First-principles data

* rock-salt HfN (Fm-3m): PBE a 4.548 Å [experimental value: a = 4.54 Å (rock-salt)]
* beta-potassium sulphate: revPBE V/N 17.8 Å^3/atom [experimental value: volume = 15.52 Å³/atom (296 K, diffraction)]
* RbTbSe2 (R-3m): BLYP a 4.341 Å, c-axis lattice parameter 24.316 Å [experimental value: a = 4.22, c = 23.631 Å (153 K, X-ray diffraction)]
* Al2W3O12 (aluminum tungstate) (Pbcn): r²SCAN, corrected for spin-orbit coupling ΔEf -2.58 eV/atom